Simulation summary

1. LaNaO6Zr2 [P4/mmm, tetragonal], P = 16 GPa: PBE theoretical VBM–CBM gap 3.35 eV
2. GaIn3SSe3 [P3m1, trigonal]: PBE+D3(BJ) theoretical VBM–CBM gap 0.40 eV
3. KTaO3 [Pm-3m], +2.4% biaxial strain in the (111) plane: PBE0 theoretical VBM–CBM gap 4.04 eV [measured: unstrained KTaO3 (perovskite, Pm-3m): band gap 3.5 eV (approximate)]
4. CdMnTe2 [R3m, rhombohedral]: PBE (remark: not the ground state) theoretical VBM–CBM gap 0.40 eV [measured: CdMnTe2 (alloy, F-43m): band gap 2.1 eV (293 K, optical absorption edge)]
5. Hf3N8Si3 [Pm, monoclinic]: HSEsol theoretical VBM–CBM gap 3.34 eV
6. AlLa2O6Y [P4/mmm, tetragonal], at the lattice parameters of La2RuAlO6: PBEsol theoretical VBM–CBM gap 1.05 eV
7. GeSi3 [P3m1, trigonal], P = 1.5 GPa: PBEsol (remark: doubtful: the gap is so narrow that the bands may be crossed or inverted) theoretical VBM–CBM gap 0.07 eV
8. VNbS4 [P-6m2]: PBEsol theoretical VBM–CBM gap 0.00 eV
9. TiSiO4 [F-43m]: PBEsol0 theoretical VBM–CBM gap 6.52 eV
10. MoSeTe3W [P3m1, trigonal], P = 1 GPa: HSE06@PBE theoretical VBM–CBM gap 0.97 eV
11. defect chalcopyrite Ga2MnS4: PBEsol+U theoretical VBM–CBM gap 1.94 eV [measured: band gap 3.47 eV (single crystal, in the basal plane, spectroscopic ellipsometry)]
12. Co3NiSi4 [R3, rhombohedral], biaxially strained by +1.5% in the (0001) plane: PBEsol theoretical VBM–CBM gap 0.00 eV
13. PbGeSe2 [P4/mmm]: LDA theoretical VBM–CBM gap 0.00 eV
14. YAlGa2N4 [I-4], -1.6% uniaxial strain along [001]: HSE06@PBE theoretical VBM–CBM gap 3.22 eV
15. GeO8Zr3 [I-42m, tetragonal]: HSE06@PBE theoretical VBM–CBM gap 6.03 eV
16. Cd2SSe [P3m1, trigonal], biaxially strained by -1.2% in the (0001) plane: PBE0 theoretical VBM–CBM gap 2.08 eV
17. RuCoPt2Si8 [P4mm], on the lattice of RuCoNi2Si8: PBEsol theoretical VBM–CBM gap 0.00 eV
18. GeLi2MoO6 [R-3, rhombohedral]: GW (G₀W₀@PBE) theoretical VBM–CBM gap 3.61 eV
19. GaS [R3m, rhombohedral], at the lattice parameters of GaSe: HSE06@PBE theoretical VBM–CBM gap 1.52 eV [measured: GaS (3-layer polytype, R3m): band gap 2.53 eV (nanostructure, optical)]
20. CLi4O6Si [C2, monoclinic]: HSE03 theoretical VBM–CBM gap 5.26 eV
21. AsNaSeTe [P3m1, trigonal]: HSE06 theoretical VBM–CBM gap 0.85 eV
22. Bi2O2Se [I4/mmm], -4.5% uniaxial strain along [001]: mBJ theoretical VBM–CBM gap 0.89 eV
23. CaLiN [Pnma, orthorhombic]: r²SCAN theoretical VBM–CBM gap 1.93 eV
24. InTe [R3m]: PBE+D3(BJ) theoretical VBM–CBM gap 0.20 eV [measured: InTe (I4/mcm): band gap 0.22 eV (polycrystal, optical absorption)]